1. LuYO3 (space group P2/m): SCAN cell volume per atom 13.0 A^3/atom
2. Mg2TiGeO6 (space group R3), Ga_{Ti} defect, sublattice concentration 1/4: PET-OMat-S (machine-learned potential) substitutional energy 4.95 eV
3. Mg2STe (010) surface (space group Cm), thickness t = 8.7 Å: HSE electron affinity (EA) 3.05 eV
4. CdZn4Se5 (100) surface (space group I-4m2), thickness t = 4.1 Å: MACE-MPA-0+D3(BJ) (machine-learned potential) E_surf 0.45 J/m2
5. LaCu2 (space group P6/mmm): GGA-PBEsol lattice parameter along the a axis 4.270 Å, unit-cell edge length c 3.772 Å; vs measured: a = 4.346, c = 3.82 Å (300 K, powder X-ray diffraction)
6. La4S3Te3 (space group Cm), Sb_{Te} defect (site 3 of 3), sublattice concentration 1/9: r2SCAN0+D4 computed E_LUMO − E_HOMO 1.233 eV, M_tot per cell 1 μB, maximum spin magnetic moment on a single atom 0.426 μB
7. YSc3In2P5N (space group C2/m): GGA-PBEsol mean nearest-neighbour (NN) distance of nitrogen for a coordination number of 6 2.436 Å, mean nearest-neighbour (NN) distance of phosphorus for a coordination number of 6 2.702 Å
8. HfZr2Ti2N5 (space group Immm): GGA-PBEsol ΔE_f -1.92 eV per atom
9. HfNbCN (space group P4/mmm), Nb_{Hf}^{×} defect, 32-atom simulation cell, with respect to the elemental phases: PET-MAD-S 1.6 (machine-learned potential) E_form 1.26 eV
10. AlIn7Te2Se3S3 (space group P3m1): LDA cell volume per atom 27.7 A^3/atom
11. Sb2Te3, nanosheet: SCAN ionization energy 5.09 eV
12. Ti2N2FBr, V_{N}^{×} defect (site 2 of 2) in a sheet, 24-atom simulation cell, with respect to the elemental phases: GGA-PBEsol (remark: doubtful) E_form 2.45 eV